DFT results

With PBEsol, we obtain for Ba4BiO6 [R-3c] (+1.2% biaxial strain in the (10-10) plane) an atomic volume of 18.8 Å³ per atom.
With PET-OMat-S (machine-learned potential), we obtain for intermetallic Mn<sub>2</sub>Al<sub>3</sub>Ga<sub>3</sub> [C222, no. 21] ((001) in-plane biaxial strain of -2.4%) a strain-induced change in total energy of 11.57 meV per atom and a mean in-plane stress σ<sub>∥</sub> (positive = tensile) of -5.387 GPa.
With PBEsol+DMFT, we obtain for intermetallic Ta<sub>5</sub>VCo<sub>10</sub> [Immm, no. 71] a max. long-lived d moment (PM state) of 0.501 μ_B, a largest instantaneous d-shell moment m<sub>inst</sub> of 1.879 μ_B and an effective mass enhancement of 1.440.
With PET-OMat-S (machine-learned potential), we obtain for Cd<sub>2</sub>Zn<sub>3</sub>Te<sub>5</sub> (cadmium zinc telluride) [I-4m2, no. 119] an enthalpy of formation of -0.46 eV atom⁻¹.
Calculations on Ba<sub>2</sub>GaNbO<sub>6</sub> (barium gallium niobium oxide) [P4/mmm, no. 123] with LDA yield an atomic volume of 12.8 Å³ per atom.
Calculations on intermetallic MgZr<sub>6</sub>Al [Cmmm, no. 65] (atomic ordering with Cmmm symmetry) with EAM (force field) yield an atomic volume of 22.4 Å³ per atom.
Calculations on ferrous sulfide [P-6m2, no. 187] with PBEsol+DMFT (remark: not the ground state) yield a max. long-lived d moment (PM state) of 1.829 μ_B, a largest instantaneous d-shell moment m<sub>inst</sub> of 2.387 μ_B and an effective mass enhancement of 3.782.
Calculations on B35 iron germanide (+3% [0001] uniaxial strain, lateral dimensions fixed) with r²SCAN yield a magnetic moment of 1.15 μB per atom. When unstrained FeGe (cubic B20, P213) is measured, the saturation moment per atom is 0.5 μB.